Compound; Symmetry; System; Theory; Remark; Result; observed
PdEuGe3; I4mm, no. 107; (100) face, thickness t = 4.4 Å; r²SCAN; -; net magnetization 1.5 μB/atom; -
ZrS; P4/nmm; Hf substituting for Zr, 1 in 16; HSE06; -; substitutional energy 0.5 eV; -
Zn4AgAu5; P4/mmm, no. 123; (110) face, thickness t = 6.4 Å; r²SCAN; -; "mean nearest-neighbor separation 2.668 angstrom; height difference between the highest and lowest nuclei in the film 5.044 angstrom; closest atom–atom distance 2.601 angstrom"; -
Ti4Co3; R-3; neutral Ti vacancy (next to 8 Ti), 28-atom cell; PBEsol; -; "density of states within about 0.4 eV of the Fermi energy 1.153 states/eV per atom; spin polarization ratio near the Fermi energy 11.54 %; net magnetic moment of the simulation cell (spin only) 5.4 μB; maximum local spin moment 0.548 μB"; -
Al5IrHf; P4/mmm, no. 123; Ta-for-Hf substitution (Ta(Hf)), substituted fraction x = 1/4; r²SCAN; -; "unit cell dimension a 4.172 angstrom; c 6.688 angstrom; average distance from the impurity site to the 12 nearest atoms 2.882 angstrom; relative change in volume per atom -0.953 %"; -
Al5CuNi3Ir; P4mm, no. 99; (110) face, thickness t = 4.1 Å; LDA; -; WF 4.8 eV; -
Ti2PtAl3; P63/mmc; neutral Al-on-Pt antisite, 36-atom cell, from the pure elements; HSE06; doubtful: it includes the strain energy of another functional's geometry; ΔEf 2.7 eV; -
Zn4Au3Mg; C2/m, no. 12; (010) face, thickness t = 5.5 Å; PBEsol; -; WF 4.4 eV; -
WV2O6; P42/mnm; -; r²SCAN; -; "density of states within about 0.4 eV of the Fermi energy 0.365 states/eV per atom; spin polarization ratio near the Fermi energy 93.93 %; maximum local spin moment 1.694 μB"; ordered moment 0.9 μB (for V, neutron powder diffraction)
RuNi3SiGe; Pm; -; r²SCAN; -; "crystal density 8.788 g/cc; mean nearest-neighbor separation 2.309 angstrom; unit cell dimension a 5.600 angstrom; cell length b 3.650 angstrom; c 6.986 angstrom; β (conventional cell) 90.07 deg"; -
perovskite zinc metagermanate; Pnma, no. 62; Ti-for-Ge substitution (Ti(Ge)), dopant: Ti, 25%; HSE06; -; "calculated maximum gap around the Fermi energy 4.470 eV; calculated occupied-unoccupied gap 4.470 eV"; -
4H-silver iodide; P6_3mc, no. 186; ultrathin sheet, 4-layer; HISS; -; calculated VBM–CBM gap 3.1 eV; bulk AgI (phase not stated): band gap 2.8 eV (direct)